DFT results

| compound | space group | case | theory | remark | mean atomic volume [Å³ per atom] | experiment |
|---|---|---|---|---|---|---|
| Ag₃Ni₄W | I4/mmm | - | r2SCAN+rVV10 | - | 13.4 | - |
| HgMgS₃Zn | P3m1 | - | PBEsol | - | 22.3 | - |
| N₈Ti₃Y₅ | R-3m | - | PET-MAD-S 1.6 (machine-learned potential) | - | 12.6 | - |
| Ag₃HfRh₈ | P3m1 | - | PET-MAD-S 1.6 (machine-learned potential) | - | 15.8 | - |
| stannite Cu2CdGeSe4 | I-42m | +1% biaxial strain in the (001) plane | PBEsol | - | 22.8 | - |
| CdS | P6₃mc | - | LDA | - | 24.4 | CdS (F-43m): volume = 24.81 Å³/atom (diffraction) |
| Mg2BeCd2HgTe6 | Pm | - | PBEsol | - | 31.7 | - |
| O₈Pb₃Sr₂ | C2/m | - | AM05 | - | 16.7 | - |
| Ru3CoAgAl4 | Fmm2 | +2.4% biaxial strain in the (001) plane | SevenNet-l3i5 (machine-learned potential) | - | 14.4 | - |
| vacancy-ordered double perovskite Br₆Rb₂Se | - | at 4 GPa | PBEsol | - | 27.1 | - |
| LaNi | P6₃/mmc | - | HSE06 | - | 23.3 | - |
| Ag₂CuNiO₄ | P2/m | +1% biaxial strain in the (001) plane | r2SCAN | - | 11.7 | - |
| Co₅Zr | Cmmm | - | PBEsol | - | 11.9 | - |
| Mn₂MoN | R3m | +2% biaxial strain in the (11-20) plane | r2SCAN | doubtful | 11.7 | - |
| Cr2FeGaN | P4/mmm | - | r2SCAN | - | 11.9 | - |
| CrNb₈ | I4/mmm | - | LDA | - | 16.4 | - |
| Hf4GaGeC2 | P-6m2 | - | r2SCAN | - | 16.0 | - |
| AgBaF₆ | C2/m | - | PET-MAD-S 1.6 (machine-learned potential) | - | 14.8 | - |
| Ge₂PbSn | Pmc2₁ | - | r2SCAN | - | 30.2 | - |
| double perovskite Ba₂MgO₆W | Fm-3m | - | r2SCAN | - | 13.4 | volume = 13.32 Å³/atom (diffraction) |
| AuGa₂PdZr₂ | P-3m1 | P-3m1 order with 38% unlike pairs | PBEsol | - | 17.5 | - |
| AlHfS₂ | R-3m | - | r2SCAN | - | 20.8 | - |
| Sr3AsClBr2 | P4/mmm | +0.5% biaxial strain in the (001) plane | LAK | - | 34.9 | - |
| Ba3Mg2Cu2Bi4 | P-3m1 | - | PBEsol | - | 31.2 | - |